Computed values

compound; space group; system; method; remark; result; expt.
rhombohedral Bi2Se3; -; -; r²SCAN+D3(BJ); -; calculated lowest direct band-gap energy E_dir 0.633 eV; band gap = 0.27 eV (tetradymite, 298 K)
Cs2SnCl5I; #107; fixed Cs2GeCl5I cell; DD-r²SCANH; -; calculated lowest direct band-gap energy E_dir 4.029 eV; -
Ba2CdTeO6; R-3; +2.4% biaxial strain in the (0001) plane; DFT-PBEsol; -; calculated lowest direct band-gap energy E_dir 1.345 eV; unstrained Ba2CdTeO6 (I4/m): band gap = 3.3 eV (powder, diffuse reflectance)
InAlN2; P3m1; +1.6% uniaxial strain along [1-100]; TASK; -; calculated lowest direct band-gap energy E_dir 1.891 eV; Al0.5In0.5N (alloy, wurtzite, P63mc): optical gap = 2.56 eV (film, sputtered on sapphire, degenerate n-type 10^20-10^21 cm-3, Burstein-Moss shifted)
Kr; #194; under 3 GPa; HSE06+D3; -; calculated lowest direct band-gap energy E_dir 8.931 eV; Kr (solid, Fm-3m) at ambient pressure: band gap = 11.7 eV
PbHgS2; #164; -; sX-LDA; -; calculated lowest direct band-gap energy E_dir 1.000 eV; -
B2NP; #122; under 3 GPa; M08-SO; -; calculated lowest direct band-gap energy E_dir 5.850 eV; -
RbAlF4; P4/mmm; -; DD-PBE0; -; calculated lowest direct band-gap energy E_dir 13.56 eV; -
pyrite-type SnO2; -; -0.5% uniaxial deformation along [111]; DFT-r2SCAN; -; calculated lowest direct band-gap energy E_dir 1.684 eV; unstrained SnO2 (tetragonal, P42/mnm): band gap = 3.6 eV
NaGaI4; #82; -; M06-SX; -; calculated lowest direct band-gap energy E_dir 4.388 eV; -
Sr2NCl; #194; -; optPBE-vdW; -; calculated lowest direct band-gap energy E_dir 2.056 eV; -
Ba2As2O7; #74; -; DFT-HSE06; -; calculated lowest direct band-gap energy E_dir 2.377 eV; -
Cs2Rb2CdP2; R-3m; on the lattice of Cs2K2CdP2; DFT-HSE06; -; calculated lowest direct band-gap energy E_dir 1.646 eV; -
CsZnP; #187; -; DSH; -; calculated lowest direct band-gap energy E_dir 1.580 eV; -
LiCuAl2S4; #82; fixed LiCuAl2Se4 cell; DFT-PBEsol; -; calculated lowest direct band-gap energy E_dir 1.633 eV; -
PbS; #11; under 6 GPa; DD-RSH-CAM; -; calculated lowest direct band-gap energy E_dir 1.068 eV; PbS (rocksalt, Fm-3m) at ambient pressure: smallest direct gap = 0.41 eV (300 K)
InGaAl3P5; Imm2; -; DFT-HSE06; -; calculated lowest direct band-gap energy E_dir 2.282 eV; -
K2CaZn2Te4; #12; fixed K2CaCd2Te4 cell; DFT-HSE06; -; calculated lowest direct band-gap energy E_dir 2.152 eV; -
monoclinic Cu2GeS3; -; -; GW (G₀W₀@HSE06); -; calculated lowest direct band-gap energy E_dir 0.952 eV; band gap = 1.65 eV (powder, 295 K, quantum-efficiency edge)
InAuI2; #12; -; DFT-r2SCAN; -; calculated lowest direct band-gap energy E_dir 1.337 eV; -
Be2Zn3Se4Te; #160; ε_biax = -3% in the (11-20) plane, all other strains zero; DFT-HSE06; -; "calculated lowest direct band-gap energy E_dir 2.711 eV; strain-induced change in total energy 20.58 meV atom⁻¹; average in-plane normal stress (+ tensile, − compressive) -5.369 GPa"; -
PbO2; #136; fixed SnO2 cell; B3PW91; -; calculated lowest direct band-gap energy E_dir 1.897 eV; -
WO3; #221; -; DFT (LDA); -; calculated lowest direct band-gap energy E_dir 1.609 eV; WO3 (P21/c): smallest direct gap = 3.5 eV (direct optical gap, photoelectrochemical)
SrLa2TiO6; #148; -; GW (G₀W₀@PBE); -; calculated lowest direct band-gap energy E_dir 5.359 eV; -
Rb2HfBr6; #87; -; B1WC; -; calculated lowest direct band-gap energy E_dir 4.332 eV; -
Ag2Al2SSe3; #5; -; DFT-PBEsol; -; calculated lowest direct band-gap energy E_dir 1.290 eV; -
InAl2PAs2; #156; +2% uniaxial deformation along [0001]; DD-PBE0; -; calculated lowest direct band-gap energy E_dir 1.307 eV; -
K2NaIrH6; #225; -; DFT-HSE06; -; calculated lowest direct band-gap energy E_dir 3.886 eV; -
Ge2STe; #166; -; DFT-PBEsol; doubtful: the gap is so narrow that the bands may be crossed or inverted; calculated lowest direct band-gap energy E_dir 0.093 eV; -
Pb3S2Se; I4/mmm; -; DFT-HSE06; -; calculated lowest direct band-gap energy E_dir 0.815 eV; -
YScIn2N4; #12; -; mTASK; -; calculated lowest direct band-gap energy E_dir 3.083 eV; -
TiRhCuSn; #216; -; revTPSS; doubtful: the gap is so narrow that the bands may be crossed or inverted; calculated lowest direct band-gap energy E_dir 1.037 eV; -